Task: estimate the r2SCAN+rVV10 result for PdCo2PtGe2 (#156).
Answer: calculated band gap 0.0 eV

Q: What does PBEsol+DMFT give for AuNi2VS4 (#111) (fixed AgNi2VS4 cell)?
A: The calculated band gap is 0.0 eV.

Task: estimate the sX-LDA result for MgSnSi2O7 (#5) (fixed MgTiSi2O7 cell).
Answer: calculated band gap 5.7 eV

Task: estimate the PBE0-1/3 result for Cu2CaGeTe4 (#42).
Answer: calculated band gap 2.4 eV

Q: What does PBEsol0 give for C4Te6 (#14)?
A: The calculated band gap is 1.6 eV.

Q: What does SCAN+rVV10 give for Ba4CdO5 (#87) (fixed Ba4SrO5 cell)?
A: The calculated band gap is 2.3 eV.

Q: What does SOGGA give for Hf5Mn4Cu (#123) (-2.4% [110] uniaxial strain)?
A: The calculated band gap is 0.0 eV.

Task: estimate the MS2 result for InAlPAs (#109).
Answer: calculated band gap 0.0 eV

Q: What does HSE give for CrAl4 (#87) (ferromagnetic (001) planes stacked antiferromagnetically)?
A: The calculated band gap is 0.0 eV.

As measured, unstrained AgInO2 (3-layer polytype, R-3m) has a band gap of 2.05 eV (powder, diffuse reflectance).
Task: estimate the HSE result for delafossite silver indium oxide (-1% equibiaxial strain in (11-20)).
Answer: calculated band gap 1.7 eV

Task: estimate the r²SCAN result for WC-type ruthenium monoboride (at 1.5 gigapascals).
Answer: calculated band gap 0.0 eV

In experiments on AgCNS (C2/c), the band gap is 3.4 eV (powder, nanostructure, diffuse reflectance).
Q: What does HSE give for orthorhombic AgCNS?
A: The calculated band gap is 3.5 eV.

Task: estimate the DD-RSH-CAM result for Rb2LiAsF6 (#225).
Answer: calculated band gap 8.6 eV

Task: estimate the mBJ result for In2PbZrO6 (#146) (fixed Sc2PbZrO6 cell).
Answer: calculated band gap 4.0 eV

Q: What does DFT-LDA give for Sr2RuPd3Ga4 (#115)?
A: The calculated band gap is 0.0 eV.

Task: estimate the HSE result for HfO (hafnium(II) oxide) (#109) (remark: doubtful).
Answer: calculated band gap 0.2 eV